DFT results

compound	space group	system	functional	remark	volume [Å³ per atom]	measured
KScIn₂Br₆	R3, No. 146	-	PET-OMat-S (machine-learned potential)	-	37.8	-
C4H6Cl10Ge4	P-1	-1% uniaxial strain along [010]	r²SCAN+D3(BJ)-ATM	-	19.5	-
MgCdZnHgTe₄	Pmm2, No. 25	-	DFT-r2SCAN	-	33.1	-
SnBiTe3	P-31m	-	rev-vdW-DF2	-	35.9	-
tetragonal potassium niobate	-	-	SevenNet-l3i5 (machine-learned potential)	-	13.7	volume 12.98 Å³/atom (diffraction)
Ba3In2As2P2	Cm	+1.5% biaxial strain in the (001) plane	SOGGA	doubtful: it relaxed to a cell whose proportions differ from the given one's by over 8%	29.5	-
SnTi₃C₂Se₂	P3m1, No. 156	at a pressure of 4 GPa	N12	-	14.1	-
scheelite-type calcium molybdate	-	-	WC	-	12.7	volume 12.99 Å³/atom (298 K, diffraction)
Pt3Ni4Cu	I4/mmm	at 10 GPa	PET-OMat-S (machine-learned potential)	-	12.3	-
La₃YLu₂O₉	P3m1, No. 156	(101̄0) biaxial strain, ε = -3%	SevenNet-0 (machine-learned potential)	-	14.6	-
Y₃ZrRh₄	P4/mmm, No. 123	(001) biaxial strain, ε = +1%	DFT-r2SCAN	-	19.7	-
Na₅CuAs₂	R3̄m, No. 166	-	DFT-r2SCAN	-	22.3	-
Y₃Ta₂N₅O₂	I4/mmm, No. 139	-	DFT-PBEsol	-	13.1	-
Mo₂Si	P3̄1m, No. 162	(0001) biaxial strain, ε = +1.5%	DFT-PBEsol	-	17.5	-
CsMg₃ZnPAs₂	Pmm2, No. 25	(010) biaxial strain, ε = -1%	GAM	-	26.2	-
BaSr2Lu2O6	I4/mmm	-	r²SCAN+D3(BJ)-ATM	-	17.0	-